Computed values

| formula | space group | case | functional | remark | result | experimental value |
|---|---|---|---|---|---|---|
| BeCN2 | #119 | - | r2SCAN+rVV10 | - | magnetic moment per atom 0.00 μB per atom | - |
| TiTeSe | C2/m | - | r2SCAN+D4 | - | volumetric mass density 5.59 g cm⁻³; energy relative to the most stable decomposition products -3 meV per atom; Fermi-level density of states 0.26 per eV per atom | TiTeSe (CdI2 type, P-3m1): density = 5.79 g/cm³ (X-ray diffraction) |
| ordered GeTe0.5Se0.5 | #6 | - | r2SCAN+rVV10 | - | bulk modulus B0 38 GPa | GeTe0.5Se0.5 (alloy, R3m): bulk modulus = 43 GPa (synchrotron powder XRD in a diamond anvil cell) |
| ordered Ta0.5Nb0.5O2 | #88 | - | hybrid DFT (HSE06) | - | magnetic moment per atom 0.00 μB per atom | - |
| SnV3O8 | #1 | - | r2SCAN+U | - | G-modulus 99 GPa; modulus of elasticity in tension 257 GPa | - |
| Ag2HgSiSe4 | #7 | - | r2SCAN+rVV10 | - | magnetic moment per atom 0.00 μB per atom | - |
| RbCd4Bi3 | #123 | - | DFT (r2SCAN) | - | volume 33.3 Å3/atom | - |
| Zr5Sn4 | #193 | - | r2SCAN+rVV10, for the best-conducting or the mean polarisation | above a zero of ε1 at 1.38 eV that is too damped to count | lowest plasmon energy (best-conducting or mean polarization) 16.25 eV | - |
| ZnInAsTe | #160 | - | DFT (r2SCAN) | - | lattice thermal conductivity along the most conductive direction at 300 K (BTE, r2SCAN) 12.58 W/m·K | - |
| zinc-blende cadmium(II) telluride | - | - | r2SCAN+rVV10 | - | BTE-calculated LTC along the a axis at 300 K using r2SCAN 5.51 W/m·K; b-axis κl at T = 300 K obtained by solving the BTE with the r²SCAN functional 5.51 W/m·K; κL along c at 300 K (r2SCAN-BTE) 5.51 W/m·K; phonon MFP at 50% of cumulative κL at 300 K from the Boltzmann transport equation with r2SCAN 155.0 nm; isotopically pure average lattice thermal conductivity at 300 K (r2SCAN, BTE) 5.65 W/m·K; 4-phonon to total scattering rate ratio for heat-carrying modes (phonon BTE, r2SCAN, 300 K) 36.0 % | thermal conductivity = 7.5 W/(m K) (300 K) |
| Mg5NiPt6 | #71 | - | DFT (r2SCAN) | - | computed electronic band gap 0.00 eV | - |
| gamma-Si3N4 | Fd-3m | - | hybrid DFT (HSE06) | - | computed electronic band gap 4.79 eV | band gap = 4.8 eV (c (cubic)) |
| Sm3AlS6 | #36 | - | hybrid DFT (HSE06) | 4f levels left out | computed lowest direct bandgap 3.04 eV; computed SOC-corrected band gap 3.03 eV | - |
| RbNaS | #129 | - | hybrid DFT (HSE06) | - | computed electronic band gap 3.47 eV | - |
| inverse perovskite Sm3InN | - | - | DFT (r2SCAN) | - | bulk modulus B0 86 GPa | - |
| Tl2Mn3F8 | #166 | wavelength: 193 | HSE06 with independent particles | - | linear absorption coefficient at a wavelength of 193 nm from HSE06 hybrid-functional bands 41.40 per μm; HSE06 high-frequency dielectric constant in the independent-particle approximation 2.57; Vd (HSE06 bands) 30.8 | - |